Pb4AuCs3 (Pmmn)
functional: DFT-HSE06
calculated least direct gap: 1.19 eV
calculated band gap with spin-orbit coupling: 0.89 eV

Na2TeO4 (Pbcn)
functional: DFT-HSE06
calculated least direct gap: 3.89 eV
calculated band gap with spin-orbit coupling: 3.90 eV

SrMgH4 (Cmc21)
functional: DFT-HSE06
calculated least direct gap: 4.25 eV

zinc-blende MgSe
functional: DFT-HSE06
calculated least direct gap: 3.62 eV
lab value: band gap 4.05 eV (zinc blende, 300 K)

InAuSe2 (Fdd2)
functional: DFT-HSE06
calculated least direct gap: 2.09 eV
density: 6.84 g/cm³
energy above competing phases: 68 meV/atom

BaCu2Te2 (Pnma)
functional: DFT-HSE06
calculated least direct gap: 1.23 eV
calculated band gap with spin-orbit coupling: 1.05 eV

Bi4SnPo7 (P-3m1)
functional: DFT-HSE06
calculated least direct gap: 0.08 eV

Li2CN2 (I4/mmm)
functional: DFT-HSE06
calculated least direct gap: 4.92 eV

MgBa3O4 (Amm2)
functional: DFT-HSE06
calculated least direct gap: 2.81 eV

NaHoCl4 (P-1)
functional: DFT-HSE06
remark: 4f levels left out
calculated least direct gap: 6.00 eV

chalcopyrite CuBSe2 (I-42d)
functional: DFT-HSE06
calculated least direct gap: 2.39 eV
calculated band gap with spin-orbit coupling: 2.35 eV

Ni3LiO4 (C2/m)
functional: r²SCAN+U
calculated least direct gap: 0.65 eV

AlSI (P21/c)
functional: DFT-HSE06
calculated least direct gap: 3.87 eV

ZrSrSe3 (Pnma)
functional: HSE06+D3
calculated least direct gap: 0.61 eV
density: 5.65 g/cm³
energy above competing phases: -14 meV/atom

Magnéli phase V7O13
functional: DFT-HSE06
calculated least direct gap: 1.45 eV
density: 4.66 g/cm³
energy above competing phases: 24 meV/atom

K2AuBi (Cmcm)
functional: DFT-HSE06
calculated least direct gap: 1.58 eV
calculated band gap with spin-orbit coupling: 1.32 eV

InAsS3 (Cm)
functional: DFT-HSE06
calculated least direct gap: 2.00 eV

zinc-blende GaP (F-43m)
functional: DFT-HSE06
calculated least direct gap: 2.87 eV
lab value: smallest direct gap 2.78 eV (E0 end point of the alloy series)

Be3ZnSe4 (P-43m)
functional: DFT-HSE06
calculated least direct gap: 3.56 eV
calculated band gap with spin-orbit coupling: 3.41 eV

Re2ZnO8 (P-3m1)
functional: DFT-HSE06
calculated least direct gap: 5.53 eV

defect chalcopyrite CdIn2Te4 (I-4)
functional: HSE06+D3
calculated least direct gap: 1.72 eV
calculated band gap with spin-orbit coupling: 1.41 eV
density: 6.03 g/cm³
energy above competing phases: -19 meV/atom
lab value: smallest direct gap 1.25 eV, band gap 1.15 eV (293 K, indirect, unpolarized, optical absorption), density 5.9 g/cm³ (defect chalcopyrite)

OsAsTe (P2_1/c)
functional: DFT-HSE06
calculated least direct gap: 1.62 eV

LiSiBO4 (I-4)
functional: DFT-HSE06
calculated least direct gap: 9.10 eV

AlGeSe (R-3m)
functional: DFT-HSE06
calculated least direct gap: 1.34 eV
calculated band gap with spin-orbit coupling: 1.23 eV

CdI2-type MgI2
functional: DFT-HSE06
calculated least direct gap: 4.74 eV
calculated band gap with spin-orbit coupling: 4.09 eV

SnRb2I6 (Fm-3m)
functional: DFT-HSE06
calculated least direct gap: 0.68 eV

Mo2GaCuO8 (C2/c)
functional: DFT-HSE06
calculated least direct gap: 1.43 eV
calculated band gap with spin-orbit coupling: 1.20 eV

FeSrSbO5 (Pbam)
functional: r²SCAN+U
calculated least direct gap: 2.16 eV

AgMgPO4 (Cmcm)
functional: DFT-HSE06
calculated least direct gap: 4.62 eV

AuRb3Ge4 (Pmmn)
functional: DFT-HSE06
calculated least direct gap: 1.50 eV

ordered MgTe0.25Se0.5S0.25 (P-4m2)
functional: DFT-HSE06
calculated least direct gap: 3.01 eV

AlIn2AsSe3 (Cm)
functional: DFT-HSE06
calculated least direct gap: 1.30 eV
calculated band gap with spin-orbit coupling: 1.14 eV